Calculated properties

KAlTi2O6 (space group Amm2, orthorhombic), (110) surface, 4.3 Å thin film by DFT-PBEsol => CBM depth below vacuum 3.09 eV
YbMg2Sb2 (space group P-3m1, trigonal), (0001) surface, 7.4 Å thin film by DFT-PBEsol (remark: 4f levels left out) => CBM depth below vacuum 2.63 eV
wurtzite cadmium(II) selenide, (11-20) surface, 4.3 Å thin film by revTPSS => CBM depth below vacuum 3.61 eV [lab value: CdSe (P63mc): electron affinity = 4.95 eV (approximate value)]
KAgBr2 (space group P-3m1, trigonal), (10-10) surface, 7.3 Å thin film by PW91 => CBM depth below vacuum 3.00 eV
Al2NP (space group P3m1, trigonal), (11-20) surface, 5.2 Å thin film by DFT-PBEsol => CBM depth below vacuum 4.01 eV
BiSbSe2Te, Bi_Sb[0] in a sheet, periodic cell with 20 atoms by DFT-PBE => CBM depth below vacuum 4.33 eV
SiGe (space group C2/m, monoclinic), (001) surface, H-terminated 20.1 Å slab by DFT-PBEsol => CBM depth below vacuum 3.89 eV
RbAuS (space group Cmcm), (100) surface, 13.2 Å film by PW91 => CBM depth below vacuum 2.39 eV
chalcopyrite CdGeP2 (space group I-42d), (110) surface, 6.1 Å film by HSE06@PBE => CBM depth below vacuum 4.67 eV [lab value: CdGeP2 (chalcopyrite, I-42d): electron affinity = 3.98 eV]
In2Te2S (space group Cm, monoclinic), (010) surface, 6.4 Å thin film by DFT-PBE => CBM depth below vacuum 4.07 eV
GeSi2C2Sn (space group P3m1, trigonal), (11-20) surface, 5.3 Å thin film by DFT-PBEsol => CBM depth below vacuum 4.49 eV
GeSiCSn (space group P3m1, trigonal), (11-20) surface, 3.7 Å thin film by DFT-PBEsol => CBM depth below vacuum 4.09 eV
wolframite InTaO4 (space group P2/c), (001) surface, 5.2 Å film by DFT-r2SCAN => CBM depth below vacuum 3.79 eV
CsTlClI (space group P4mm, tetragonal), (110) surface, 14.1 Å thin film by DFT-PBEsol => CBM depth below vacuum 1.91 eV
GaAlP2 (space group P3m1, trigonal), (11-20) surface, 5.8 Å thin film by PW91 => CBM depth below vacuum 4.45 eV
CdI2-type hafnium(IV) selenide, two-dimensional structure, layer count 4 by HSE06@PBE => CBM depth below vacuum 4.75 eV
3C-carborundum, (110) surface, H-terminated 10.8 Å slab by HSE06@PBE => CBM depth below vacuum 2.92 eV
elemental silicon (Si), (001) surface, H-terminated 6.8 Å slab by DFT-HSE06 => CBM depth below vacuum 3.36 eV
BeMgO2 (space group P3m1, trigonal), (11-20) surface, 4.5 Å thin film by DFT-PBE => CBM depth below vacuum 2.19 eV
tetragonal germanium(IV) sulfide (space group I-42d, tetragonal), (110) surface, 7.9 Å thin film by DFT-PBEsol => CBM depth below vacuum 4.68 eV
LiSi2N3 (space group Cmc2_1, orthorhombic), (110) surface, 9.2 Å thin film by PBE0@PBE => CBM depth below vacuum 1.03 eV
wurtzite CuCl (space group P63mc), (10-10) surface, 16.6 Å film by DFT-PBE => CBM depth below vacuum 4.24 eV
AgAlSSe (space group Cc, monoclinic), (010) surface, 8.2 Å thin film by DFT-PBE => CBM depth below vacuum 4.03 eV
potassium hydride (KH) (space group Fm-3m, cubic), (001) surface, 16.8 Å thin film by DFT-HSE06 (remark: doubtful: the cell, or its vacuum, may be too small for this result) => CBM depth below vacuum 0.77 eV
HgZnS2 (space group P6_3mc, hexagonal), (10-10) surface, 6.8 Å thin film by DFT-HSE06 => CBM depth below vacuum 4.17 eV
Ge3STe2 (space group Cm, monoclinic), (010) surface, 6.1 Å thin film by DFT-PBEsol => CBM depth below vacuum 4.29 eV
Li2NbBiO6 (space group R-3), (11-20) surface, 5.2 Å film by DFT-r2SCAN => CBM depth below vacuum 5.35 eV
HgZnSSe (space group R3m, rhombohedral), (11-20) surface, 6.1 Å thin film by DFT-PBEsol => CBM depth below vacuum 4.35 eV
In2SeS (space group P-3m1, trigonal), two-dimensional structure, 1L nanosheet by PBE+D3(BJ) (remark: doubtful) => CBM depth below vacuum 4.58 eV
alpha-germanium(II) sulfide, two-dimensional structure, 1L nanosheet by HSE06@PBE => CBM depth below vacuum 3.05 eV [lab value: GeS (Pnma): electron affinity = 4.11 eV (photoemission ionisation energy minus band gap)]
Cs3BrI2 (space group Cmmm, orthorhombic), (100) surface, 9.4 Å thin film by PW91 => CBM depth below vacuum 1.48 eV
In3GaN4 (space group Cm, monoclinic), (010) surface, 5.2 Å thin film by DFT-r2SCAN => CBM depth below vacuum 4.75 eV